Within DFT (PBE), Ta3NbO10 [Pm] (+0.5% uniaxial strain along [001]) is found to have a theoretical band gap of 1.89 eV.

Within r2SCAN+D3(BJ), Li2AgCl3 [Immm] (+2.4% biaxial strain in (100), no Poisson relaxation) is found to have a theoretical smallest direct gap of 4.071 eV.

Ge3N4 [I-43d] was studied in PBE+D3, where its theoretical smallest direct gap equals 1.538 eV.

Within PBE0, YScN2 [P4/mmm] (+1.6% uniaxial strain along [110]) is found to have a theoretical band gap of 1.69 eV.

Within GW (G0W0@LDA), ZnO is found to have a theoretical smallest direct gap of 2.397 eV. Experimentally, it has a band gap of 3.4 eV (298 K).

Within PET-OMAD-S (machine-learned potential), Ca2CdCuS4 [P4/mmm] is found to have a formation energy of -1.14 eV per atom.

Ge was studied in MACE-MPA-0 (machine-learned potential), where its volume equals 23.4 Å³ per atom. In the lab, Ge (Fd-3m) shows a volume of 22.63 Å³/atom (diffraction).

Within DFT (PBEsol), Mg2TiSiO6 [R3] (ε_[11-20] = +2.4%, uniaxial) is found to have a theoretical band gap of 3.35 eV.

Within PET-MAD-S 1.6 (machine-learned potential), GeSi2O6 [C2] (+2% biaxial strain in the (001) plane, other dimensions held) is found to have an energy relative to the unstrained cell of 2.893 meV/atom and a mean in-plane stress, positive in tension of 1.732 GPa.

Within MACE-MPA-0 (machine-learned potential), CoAl3 [R-3m] is found to have a formation energy of -0.17 eV per atom. As measured, CoAl3 (phase not stated) has a formation enthalpy of -36.4 kcal/mol (298 K).

Si2CGe [P3m1] ((0001) plane strained biaxially by +1.5%) was studied in RPBE, where its theoretical band gap equals 0.00 eV.

Within DFT (PBE), Ir4Ga3Si [Im-3m] is found to have a density of states within about 0.2 eV of the Fermi level of 0.715 states/eV per atom.